Computed values

GLLB-SC gives Ga2AlP3 in I-4m2 (at 8 GPa) a calculated energy band gap of 2.50 eV.

PBEsol gives Na4Mg2SeS3 in Fmm2 (+4.5% uniaxial strain along [010]) a static ε_r of 7.2.

rev-vdW-DF2 predicts that 1T-titanium(IV) selenide (at 6 GPa) (remark: without LO-TO splitting) has an ω_max(Γ) of 332 cm⁻¹.

HSE06@PBE gives GaBNAs in P-6m2 a calculated lowest direct bandgap of 1.200 eV.

PBEsol predicts that CsCl-type PdIn (-1.5% uniaxial strain along [001]) has an electronic density of states near the Fermi level (within about 0.2 eV) of 0.351 states/eV per atom, a mean Fermi speed of 10.36 10⁵ m/s, an E_strained − E_unstrained of 0.591 meV atom⁻¹ and a tension-positive uniaxial stress of -0.670 GPa.

HSE06@PBE predicts that InGaPAs in Cm (-2.25% biaxial strain in the (001) plane, other dimensions held) has a calculated energy band gap of 1.03 eV.

PBE+D3(BJ) predicts that SnMoS2Se2 in R3m has a density ρ of 5.802 g/cm3, a ⟨d_NN⟩ of 2.552 Å, an a of 3.432 Å, a unit cell dimension c of 36.76 Å and a ⟨d_NN⟩ (Sn site, 6-fold coordination) of 2.629 Å.

PBEsol predicts that FePt2Ni9 in P4/mmm has a volume per atom of 11.3 A^3/atom.

PBE predicts that MgCoSn2H6 in Amm2 has an a of 5.337 Å, a lattice constant b of 3.215 Å, a unit cell dimension c of 13.65 Å, a density ρ of 4.633 g/cm3 and a ⟨d_NN⟩ of 1.673 Å.

PBE predicts that MnFe2CoNi2 in P2/m has a degree of spin polarisation around E_F of -44.06 % and a largest local magnetic moment (spin contribution) of 3.206 μ_B.

PET-OMat-S (machine-learned potential) gives Si3CSn2 in P3m1 (+4.5% biaxial strain in the (0001) plane, other dimensions held) an E_strained − E_unstrained of 41.64 meV atom⁻¹ and an avg. in-plane stress (+ = tension) of 6.356 GPa.

SevenNet-0 (machine-learned potential) gives Sr2Ca2As2O in Imm2 a lowest optical-branch frequency at the BZ center (negative for an imaginary mode) of 34.12 cm⁻¹.

PBE gives GaAlPSb in I212121 (+5.4% shear strain between [100] and [001]) a m_h* (harmonic average over directions) of 0.144 m_0, an E_strained − E_unstrained of 10.37 meV atom⁻¹ and a shear component of the stress tensor of 2.441 GPa.

PBE+D3 predicts that cubic spinel zinc indate has a calculated energy band gap of 1.30 eV.

rev-vdW-DF2 predicts that Ge2Fe2O5 in P-3m1 has an electronic density of states near the Fermi level (within about 0.2 eV) of 0.633 states/eV per atom, a degree of spin polarisation around E_F of -36.05 % and a largest local magnetic moment (spin contribution) of 3.134 μ_B.

Experiment gives BeCl2 (Ibam) a volume of 22.58 Å³/atom (diffraction). r2SCAN+D3(BJ) gives beryllium dichloride (BeCl2) in Fm-3m a volume per atom of 17.6 A^3/atom.

PET-MAD-S 1.6+D3(BJ) (machine-learned potential) predicts that Ga2Al2SbAs3 in Amm2 has a lowest optical-branch frequency at the BZ center (negative for an imaginary mode) of 56.99 cm⁻¹.

MACE-MPA-0 (machine-learned potential) gives Pb4C3Ge in P-43m a lowest optical-branch frequency at the BZ center (negative for an imaginary mode) of 63.66 cm⁻¹.

SevenNet-l3i5 (machine-learned potential) predicts that IrCuAl5 in Cm has a lowest optical-branch frequency at the BZ center (negative for an imaginary mode) of 93.84 cm⁻¹.

rVV10 gives CoAl2 in P-3m1 an enthalpy of formation of -0.22 eV atom⁻¹.

PBE gives wurtzite MgTe in P63mc (+1% biaxial strain in the (0001) plane, other dimensions held) a ⟨d_NN⟩ of 2.837 Å, a shortest bond length from Mg to its first coordination sphere of 2.837 Å and a maximum first-shell bond length around magnesium of 2.838 Å.

PBEsol gives HfNbCN in P4/mmm a bulk modulus B of 297 GPa.

PBE predicts that a two-dimensional structure of Sb2SeTe2 (+1.2% biaxial strain in its plane) has a m_e* of 0.10 m_0.

PW91 gives V2SeTe3 in P3m1 an electronic density of states near the Fermi level (within about 0.2 eV) of 0.343 states/eV per atom, a degree of spin polarisation around E_F of -34.13 % and a largest local magnetic moment (spin contribution) of 1.166 μ_B.